HSE06+D3 predicts that tetragonal Ba1 Cu1 F1 Mg1 O2 Se1 Sr1 [P4/nmm, tetragonal] has a volume of 15.8 Å³/atom. DFT-r2SCAN gives rhombohedral Bi1 Gd3 O6 [R-3m, rhombohedral] a volume of 14.6 Å³/atom. DFT-r2SCAN gives rhombohedral Al7 Ta4 Zr2 [R-3m, rhombohedral] a volume of 16.9 Å³/atom. r2SCAN+rVV10 predicts that Ta8Se17 [C2/m] (no spin) has a volume of 23.9 Å³/atom. DFT-r2SCAN predicts that monoclinic Ca4 Cs1 O16 Ta4 V1 [P2$_1$/c, monoclinic] has a volume of 13.3 Å³/atom. Measurements on BiB3O6 (C2) find a volume of 11.13 Å³/atom (diffraction). HSE06+D3 predicts that BiB3O6 [Pca21] has a volume of 8.6 Å³/atom. DFT-r2SCAN predicts that rhombohedral F6 Nb1 Pb1 [R-3m, rhombohedral] has a volume of 21.8 Å³/atom. DFT-r2SCAN predicts that Sc3NiSi3 [C2/m] has a volume of 16.7 Å³/atom. DFT-r2SCAN predicts that cubic B1 Mn6 N1 Zn2 [Fm-3m, cubic] has a volume of 12.8 Å³/atom. DFT-r2SCAN predicts that Zr36IrAl17C18 [P-6m2] has a volume of 17.3 Å³/atom. DFT-r2SCAN predicts that hexagonal N1 Sn3 Zr5 [P6$_3$/mcm, hexagonal] has a volume of 19.9 Å³/atom. DFT-r2SCAN gives trigonal C4 Hg4 Zr5 [P-3m1, trigonal] a volume of 17.2 Å³/atom. DFT-r2SCAN predicts that spinel Sn3N4 [Fd-3m] has a volume of 13.2 Å³/atom. DFT-r2SCAN gives trigonal Ru1 W1 [P-3m1, trigonal] a volume of 14.8 Å³/atom. DFT-r2SCAN predicts that hexagonal B20 Hg4 Sc11 [P-6m2, hexagonal] has a volume of 12.0 Å³/atom. DFT-r2SCAN predicts that V5W4S [Cmcm] has a volume of 14.2 Å³/atom. r2SCAN+rVV10 predicts that monoclinic Ge1 In14 Mn1 Se16 Te8 [Cm, monoclinic] has a volume of 33.2 Å³/atom. r2SCAN+rVV10 predicts that Cs2CdHfS4 [Fddd] has a volume of 33.0 Å³/atom. r2SCAN+rVV10 predicts that Sc3GaO6 [P21/m] has a volume of 11.5 Å³/atom. HSE06+D3 predicts that trigonal Cd7 Cl12 F6 Pb1 [P312, trigonal] has a volume of 21.9 Å³/atom. DFT-r2SCAN predicts that triclinic Cr1 N33 O15 Zr31 [P1, triclinic] has a volume of 13.0 Å³/atom. DFT-PBEsol predicts that rhombohedral C7 Pb2 Zr8 [R-3m, rhombohedral] has a volume of 14.9 Å³/atom. r2SCANh gives triclinic Ag8 Ga6 Ge1 Mn1 O8 S8 [P1, triclinic] a volume of 18.7 Å³/atom. DFT-r2SCAN gives tetragonal B2 Ir1 Mg2 [P4/mbm, tetragonal] a volume of 11.8 Å³/atom. DFT-HSE06 predicts that cubic ordered W$_{0.5}$Mo$_{0.5}$O$_3$ [P-43m, cubic] has a volume of 13.9 Å³/atom. DFT-PBEsol gives orthorhombic Cu2 Ni10 Y5 [Imm2, orthorhombic] a volume of 15.3 Å³/atom. r2SCAN+rVV10 gives tetragonal O6 W1 Zn3 [I-42m, tetragonal] a volume of 11.5 Å³/atom. DFT-r2SCAN gives orthorhombic C2 Si1 Zr4 [Cmcm, orthorhombic] a volume of 16.2 Å³/atom. DFT-r2SCAN gives cubic Ge5 Hf3 O24 Sr8 [Pm-3m, cubic] a volume of 12.0 Å³/atom. r2SCAN+rVV10 predicts that rhombohedral ordered Na$_{0.75}$Li$_{0.25}$BiSe$_2$ [R-3m, rhombohedral] has a volume of 25.8 Å³/atom. r2SCAN+rVV10 predicts that orthorhombic Br5 Cs2 H2 Mg2 N1 [Amm2, orthorhombic] has a volume of 25.8 Å³/atom. r2SCAN+rVV10 predicts that cubic Cs6 O3 Te2 [Pm-3m, cubic] has a volume of 35.5 Å³/atom.